| Crystal | Space group | Method | Result | experimental value |
|---|---|---|---|---|
| rubidium osmium oxide Rb3OsO5 | Cmcm | r2SCAN | average net Bader charge per Rb atom 0.87 e; average net Bader charge per Os atom 2.62 e; average net Bader charge per O atom -1.05 e | - |
| rubidium telluride Rb2Te2 | Pbam | r²SCAN+rVV10 | electron mass parallel to the a-axis 0.82 mₑ; electron effective mass along [010] 1.1 mₑ; effective mass of electrons along the crystallographic c axis 2.3 mₑ | - |
| HfTi2Pd4As4 | Pm | r2SCAN | average net Bader charge per Hf atom 1.74 e; average net Bader charge per Ti atom 1.48 e; average net Bader charge per Pd atom -0.43 e; average net Bader charge per As atom -0.75 e | - |
| ZrPt9Ga2 intermetallic | P4/mmm | r2SCAN | real part of the dielectric function at 633 nm 15; ε_2 at 633 nm 31 | - |
| titanium gallium silicide Ti8GaSi2 | C2/m | r2SCAN | mean Bader atomic volume of titanium 13.4 Å^3; mean Bader atomic volume of gallium 23.3 Å^3; mean Bader atomic volume of silicon 23.3 Å^3 | - |
| pyrochlore bismuth zirconate | - | HSE06 | theoretical energy gap 4.03 eV | Bi2Zr2O7 (defect fluorite, Fm-3m): band gap 2.27 eV (powder, UV-Vis-NIR diffuse reflectance) |
| La3CTe | Pnma | r²SCAN+rVV10 | net spin magnetic moment including spin–orbit interaction 0.98 μB per formula unit | - |
| Br1 O4 Pb1 Tc1 | C2/m | r²SCAN+rVV10 | splitting of the top two valence bands 0.26 eV | - |
| Bi1 F3 N2 | P21/m | r²SCAN+SOC | spin-orbit-induced spin splitting in the valence band 0.00 meV; spin-splitting coefficient α_VB 0.00 eV Å; conduction-electron spin splitting 0.00 meV; SOC-induced spin-splitting parameter α (conduction band) 0.00 eV Å | - |
| sodium barium manganese fluoride Na2BaMnF6 | R3 | HSE06 | theoretical energy gap 5.18 eV | - |
| Fe3Ir intermetallic | P4/mmm | r2SCAN | saturation magnetization 2.18 T; spin polarization ratio at the Fermi level -12 % | - |
| CaAg2GaAl intermetallic | Imm2 | r2SCAN | ε″ (interband, 0.5 eV) 30; ε″ (interband, 0.75 eV) 33; ε″ (interband, 1 eV) 21; ε″ (interband, 1.25 eV) 15; ε″ (interband, 1.5 eV) 20; ε″ (interband, 2 eV) 16 | - |